DFT results

With PBEsol, we obtain for GaNaSe2O8 (space group #12) a volume of 13.3 Å³ per atom.

With r2SCAN+D3(BJ)-ATM, we obtain for Cu3Ag2Ta (space group #99) (under 8 GPa) a volume of 13.7 Å³ per atom.

When NiYSb (F-43m) is measured, the volume is 20.96 Å³/atom (diffraction). With LDA, we obtain for NiYSb (space group #194) a volume of 19.7 Å³ per atom.

With LDA, we obtain for In4N3P (space group #8) a volume of 17.4 Å³ per atom.

With LDA, we obtain for Pt2Hf2Se7Te (space group #156) a volume of 22.2 Å³ per atom.

Calculations on GaO (space group Imm2) (-0.5% uniaxial strain along [010]) with MACE-MPA-0 (machine-learned potential) yield a volume of 15.8 Å³ per atom.

With PET-OMat-S (machine-learned potential), we obtain for BiZnNa (space group #186) a volume of 25.6 Å³ per atom.

Calculations on Pb2Mg2SeTe3 (space group #115) with r²SCAN yield a volume of 38.5 Å³ per atom.

In experiments on V3Ge (Pm-3n), the volume is 13.65 Å³/atom (diffraction). With PBEsol, we obtain for A15 V3Ge (space group #223) a volume of 13.0 Å³ per atom.

With BEEF-vdW, we obtain for AlPdMg4 (space group #97) a volume of 20.0 Å³ per atom.

With LDA, we obtain for Sn2SrTe3 (space group #164) a volume of 32.1 Å³ per atom.

Experiment gives ScKS2 (R-3m) a volume of 22.76 Å³/atom (292 K, diffraction). Calculations on ScKS2 (space group #166) with PET-OMAD-S (machine-learned potential) yield a volume of 22.2 Å³ per atom.

Calculations on ZnMg3NaPAs2 (space group #25) with PBEsol yield a volume of 22.1 Å³ per atom.

Calculations on AgSrO2 (space group #123) with r2SCAN+D4 yield a volume of 14.7 Å³ per atom.

Calculations on Ta2Ba2O7 (space group #74) with r2SCAN+D3(BJ)-ATM yield a volume of 14.7 Å³ per atom.

Calculations on Cs2LaKI6 (space group #146) with PET-OMAD-S+D3(BJ) (machine-learned potential) (remark: doubtful: it relaxed to a cell whose proportions differ from the given one's by over 8%) yield a volume of 45.0 Å³ per atom.

With HSE06, we obtain for Al2InNAs2 (space group #8) a volume of 19.3 Å³ per atom.

Experimentally, Sn2Pt (Fm-3m) has a volume of 22.25 Å³/atom (diffraction). With r2SCAN+rVV10, we obtain for Sn2Pt (space group #140) a volume of 20.8 Å³ per atom.

Calculations on AlGaN2 (space group P4/mmm) (1 + 1 superlattice) with r²SCAN yield a volume of 8.8 Å³ per atom.

As measured, ZrTe (P-6m2) has a volume of 23.68 Å³/atom (diffraction). With r2SCAN+D3(BJ), we obtain for ZrTe (space group #129) a volume of 25.1 Å³ per atom.

With LDA, we obtain for ZnCuNiSr (space group #160) a volume of 18.6 Å³ per atom.

Calculations on ZrHf2N (space group #65) (under uniaxial strain of -1.2% in the [010] direction) with HSE06 yield a volume of 17.6 Å³ per atom.

With LDA, we obtain for IrNaTe2 (space group #194) ((0001) plane strained biaxially by -0.75%) a volume of 24.9 Å³ per atom.

Measurements on SiC (8-layer polytype, P63mc) at ambient pressure find a volume of 10.34 Å³/atom (diffraction). Calculations on 8H-SiC (under 5 GPa) with GFN1-xTB (tight binding) yield a volume of 11.0 Å³ per atom.

With HSE06, we obtain for SnCu5 (space group #10) a volume of 13.6 Å³ per atom.

With HSE06+D3(BJ), we obtain for ZrHfS3Te (space group #156) ((0001) plane strained biaxially by +1.5%) a volume of 23.5 Å³ per atom.

With LDA, we obtain for CrHf2N (space group #194) (remark: not the ground state) a volume of 14.0 Å³ per atom.

With HSE06, we obtain for ordered SnS0.5Se0.5 (space group #8) (remark: doubtful: the cell's symmetry or starting geometry may have kept it from a lower structure) a volume of 26.1 Å³ per atom.

Calculations on MgHgZnSe3 (space group P3m1) (-2% biaxial strain in the (11-20) plane) with r2SCAN+D4 yield a volume of 25.3 Å³ per atom.

Calculations on CoMn2Ge (space group #216) (under uniaxial strain of -0.75% in the [001] direction) with PBEsol (remark: doubtful) yield a volume of 11.2 Å³ per atom.

Calculations on RbBC (space group #194) with PBEsol yield a volume of 12.5 Å³ per atom.

Calculations on V3HfP2 (space group #107) ((110) plane strained biaxially by +1.5%) with WC yield a volume of 14.1 Å³ per atom.